DFT results

Task: estimate the r2SCAN meta-GGA result for LaAuGe3 (space group I4mm).
Answer: calculated band gap 0.00 eV

Q: What does HSE06 hybrid DFT give for Hg5I2 (space group C2/m)?
A: The calculated band gap is 0.63 eV.

Task: estimate the HSE06 hybrid DFT result for AgPaVS4 (space group Imma).
Answer: calculated band gap 1.53 eV

Q: What does HSE06 hybrid DFT give for K2Ta4O11 (space group R-3c)?
A: The calculated band gap is 4.89 eV.

Q: What does HSE06 hybrid DFT give for Rb2TiMoN4 (space group I-4)?
A: The calculated band gap is 2.34 eV.

Q: What does HSE06 hybrid DFT give for CsRbThCl6 (space group P-31c)?
A: The calculated band gap is 6.62 eV.

Q: What does r2SCAN+rVV10 give for Ag2I2Cl5 (space group C2/m)?
A: The calculated band gap is 0.00 eV.

Q: What does HSE06 hybrid DFT give for K3LiP2O7 (space group C2221)?
A: The calculated band gap is 6.88 eV.

Task: estimate the r2SCAN meta-GGA result for SrY2Ag2 (space group P4/mbm).
Answer: calculated band gap 0.00 eV

Q: What does HSE06 hybrid DFT give for Ba3SrFe2O9 (space group P-3m1)?
A: The calculated band gap is 1.46 eV.

Task: estimate the HSE06 hybrid DFT result for Rb2Cr2GeSe6 (space group C2/m).
Answer: calculated band gap 1.33 eV

Task: estimate the r2SCAN meta-GGA result for VNi2Pd (space group I4/mmm).
Answer: calculated band gap 0.00 eV

Task: estimate the HSE06 hybrid DFT result for tetragonal lutetium pyrogermanate.
Answer: calculated band gap 5.65 eV

Task: estimate the HSE06 hybrid DFT result for LiSrInO3 (space group P21/m).
Answer: calculated band gap 4.25 eV

Task: estimate the HSE06 hybrid DFT result for CrVO4-type indium phosphate.
Answer: calculated band gap 4.46 eV
In experiments on InPO4 (Cmcm), the band gap is 4.5 eV (orthorhombic).

Q: What does r2SCAN meta-GGA give for IrPSe (space group P213)?
A: The calculated band gap is 1.74 eV.

Task: estimate the HSE06 hybrid DFT result for K4PH (space group C2/c).
Answer: calculated band gap 1.20 eV

Task: estimate the HSE06 hybrid DFT result for La2YBi3 (space group Immm).
Answer: calculated band gap 0.00 eV

Task: estimate the HSE06 hybrid DFT result for Tl2CrCl6 (space group Fm-3m).
Answer: calculated band gap 0.00 eV

Q: What does HSE06 hybrid DFT give for LiV4OF11 (space group P1)?
A: The calculated band gap is 1.98 eV.

Task: estimate the HSE06 hybrid DFT result for RbMnSb (space group P4/nmm).
Answer: calculated band gap 1.75 eV

Q: What does HSE06 hybrid DFT give for KAgZrSe3 (space group P21/m)?
A: The calculated band gap is 1.14 eV.

Task: estimate the r2SCAN+rVV10 result for inverse perovskite Ba3GeO (space group Pnma).
Answer: calculated band gap 0.44 eV
Experimentally, it has an optical gap of 0.58 eV (at an unstated temperature, by diffuse reflectance, on a polycrystal).

Task: estimate the r2SCAN meta-GGA result for Li2CrO4 (space group R-3).
Answer: calculated band gap 3.22 eV

Q: What does r2SCAN+rVV10 give for C7H7ClCuNO2 (space group P21/c)?
A: The calculated band gap is 1.23 eV.

Task: estimate the HSE06 hybrid DFT result for CsLiCl2F8 (space group C2/m).
Answer: calculated band gap 5.23 eV

Task: estimate the HSE06 hybrid DFT result for GaTiF5 (space group C2/c).
Answer: calculated band gap 2.71 eV

Q: What does HSE06 hybrid DFT give for skutterudite Sn3Ir2S3 (space group R-3)?
A: The calculated band gap is 1.31 eV.

Task: estimate the HSE06 hybrid DFT result for MnPdS4 (space group Imma).
Answer: calculated band gap 0.62 eV

Q: What does HSE06 hybrid DFT give for NaBaPaO4 (space group Imma)?
A: The calculated band gap is 4.85 eV.

Task: estimate the HSE06 hybrid DFT result for Hg2CdTeSe2 (space group Cmc21).
Answer: calculated band gap 0.46 eV

Q: What does HSE06 hybrid DFT give for CsPuF3 (space group C2/m)?
A: The calculated band gap is 0.85 eV.